DFT results

Ti5Ir3 [P4/mmm] by WC -> calculated electronic band gap 0.00 eV
RbSnP [R3m] by r²SCAN -> calculated electronic band gap 1.00 eV
Ba2Ga [I4/mcm] by r²SCAN -> ρλ figure of merit for c-axis transport 22.10 10⁻¹⁶ Ω m²
ScBiSbInO6 [R3] by DD-PBE0 -> calculated smallest direct gap 4.812 eV
GeZr4S3Se7 [P3m1] by SevenNet-l3i5+D3(BJ) (machine-learned potential) (remark: without LO-TO splitting) -> highest Γ-point phonon frequency 345 1/cm
Na2PtBr6 [R-3] by LDA -> calculated electronic band gap 1.53 eV
CuAu-ordered GaAlN2 [P-4m2], at 8 GPa by r²SCAN -> calculated smallest direct gap 3.644 eV
MoTa2NbC4 [P4/mmm] by HSE06 -> density of states within about 0.2 eV of the Fermi energy 0.303 states/eV per atom
SnO2 [Ibam], at 6 gigapascals by DD-RSH-CAM -> calculated electronic band gap 3.63 eV [measured: SnO2 (P42/mnm) at ambient pressure: optical gap 3.63 eV (powder, diffuse reflectance)]
Mg6HgSe3Te4 [R3m] by LDA -> atomic volume 30.1 A^3/atom
CdAs2 [P-3m1] by HSE06 -> atomic volume 22.3 A^3/atom
In2SiS [R-3m] by r²SCAN -> lowest optical phonon frequency at Γ (imaginary shown as negative) 76.68 1/cm